Simulation summary

zinc-blende GaN (space group F-43m) by GW (G₀W₀@PBE) => theoretical lowest direct bandgap 2.459 eV; vs expt.: band gap = 3.23 eV (zincblende, direct, modulated photoreflectance)
YScO<sub>3</sub> (yttrium scandium oxide) (space group P6<sub>3</sub>/mmc, hexagonal), (10-10) in-plane biaxial strain of +2.4% by PBE => theoretical lowest direct bandgap 3.200 eV
PbZnS<sub>2</sub> (lead zinc sulfide) (space group R-3m, rhombohedral), (0001) in-plane biaxial strain of -1.5% by rev-vdW-DF2 => theoretical lowest direct bandgap 0.282 eV
AgMgBO<sub>3</sub> (space group C2/c, monoclinic), with the lattice vectors of NaMgBO<sub>3</sub> by PBE0@PBE => theoretical lowest direct bandgap 4.322 eV
Ba2YTaO6 (space group Fm-3m), +2% uniaxial strain along [110] by GW (G₀W₀@PBE) => theoretical lowest direct bandgap 4.672 eV; vs expt.: unstrained Ba2YTaO6 (Fm-3m): band gap = 4.6 eV (powder, diffuse reflectance)
CdZn<sub>4</sub>S<sub>5</sub> (cadmium zinc sulfide) (space group R3m, rhombohedral) by HSE06 => theoretical lowest direct bandgap 2.813 eV; vs expt.: CdZn4S5 (alloy, F-43m): band gap = 3.25 eV (film, 190 nm, optical absorption)
K<sub>2</sub>TaSbO<sub>6</sub> (space group P4/mmm, tetragonal) by PBE0@PBE => theoretical lowest direct bandgap 3.819 eV
SrPbTiSnO<sub>6</sub> (space group P4mm, tetragonal), with the lattice vectors of BaSrTiSnO<sub>6</sub> by HSE06 => theoretical lowest direct bandgap 3.963 eV